DFT results

Be2MnNi3 (space group P4/mmm, No. 123) was studied in r2SCAN, where its density equals 7.09 g/cm³, its energy above competing phases equals 8 meV/atom, its cohesive energy equals 4.53 eV/atom and its states at Fermi level equals 0.25 per eV per atom.
FeO (space group P-4m2) was studied in a test of r2SCAN+U's magnetic order (no splitting calculated), where its mean altermagnetic splitting in HSE06 equals 0.000 eV.
Within r2SCAN+U, FeF3 (iron trifluoride) (space group C2, No. 5) is found to have a volume of 12 Å³/atom. Experiment gives FeF3 (R-3c) a volume of 12.98 Å³/atom (diffraction).
Ac2NiO6Tc (space group P21/c, No. 14) was studied in r2SCAN+U, where its density equals 9.02 g/cm³.
Within r2SCAN+U, F17K5O6V12 (space group P4/mmm, No. 123) is found to have a largest atomic moment of 2.25 μB and a magnetisation of 0.00 T.
Within r2SCAN, MgPbRh (space group Pnma, No. 62) is found to have a bulk modulus of 91 GPa.
Within r2SCAN+U+rVV10, Cl6FeNiRb2 (space group P4/mmm, No. 123) is found to have an energy of formation of -1.6 eV/atom.
Pb2P2Se6 (lead hexaselenohypodiphosphate) (space group P-31c, No. 163) was studied in HSE06, where its calculated least direct gap equals 1.61 eV.
BiGaO3 (space group Cm, No. 8) (gap: HSE06, wavelength: 589, thickness: 500) was studied in an independent-particle absorption spectrum (r2SCAN+rVV10, shifted to HSE06's gap), where its calculated height of the onset of absorption above the band gap equals 0.76 eV, its spread of the onset of absorption between polarisations equals 0.52 eV, its absorption coefficient at 589 nm equals 0.00 per μm, its limiting solar efficiency of a film 500 nm thick equals 0.0 %, its refractive index at 589 nm equals 2.31 and its birefringence at 589 nm equals 0.154.
AsClF6 (space group P1) was studied in rev-vdW-DF2, where its net moment equals 0.0 μB/atom.
B2Co2La (space group I4/mmm, No. 139) was studied in PBE, where its bulk modulus equals 136 GPa.
Bi2CuO4 (copper bismuthate) (space group C2/c, No. 15) was studied in PBEsol, where its width W of the frontier d bands equals 1.07 eV, its strongest hopping in the frontier d bands equals 0.059 eV and its spread of the frontier d orbitals' levels equals 0.00 eV.
Within r2SCANh, TlBi2O4Br (space group P4/mmm) is found to have a net moment of 0.0 μB/atom.
Within r2SCANh, antifluorite rubidium selenide (space group Fm-3m, No. 225) is found to have a volume of 43 Å³/atom. In experiments on it, the volume is 42.97 Å³/atom (diffraction).
Within r2SCAN, Ni2Sc3Ti (space group Fd-3m, No. 227) is found to have an energy of formation of -0.4 eV/atom.
Within r2SCAN, BiCs2Tl (space group Fm-3m, No. 225) is found to have an energy of formation of -0.2 eV/atom.
TlS (thallium monosulfide) (space group C2, No. 5) was studied in r2SCAN with spin-orbit coupling, where its band gap with spin-orbit coupling in r2SCAN equals 1.23 eV. In the lab, it shows a band gap of 0.9 eV (thermal gap from electrical transport).
Within PBE, Cr2Pt4Ge (space group I4/mmm) is found to have a volume of 16 Å³/atom.
FrCs2AgAt4 (space group I-42m) was studied in r2SCAN+rVV10, where its energy of formation equals -1.2 eV/atom.
Within r2SCAN, Ni2SiZn (space group Fm-3m, No. 225) is found to have a net moment of 0.0 μB/atom.
Within PBE, BaLiS4V (space group P4/nbm, No. 125) is found to have an energy of formation of -1.4 eV/atom.
BBe3Cr2 (space group P63/mmc, No. 194) was studied in r2SCAN, where its volume equals 8 Å³/atom.
Within DD-r2SCANH with spin-orbit coupling, LuAlO3 (space group R3c) is found to have a calculated band gap of 8.4 eV.
CaCo2O4 (space group I-4, No. 82) was studied in PBE, where its largest atomic moment equals 2.29 μB, its magnetisation equals 0.17 T, its size of the spin polarisation at Fermi level equals 15 % and its lead of parallel spins over the best other order equals -87 meV per magnetic atom.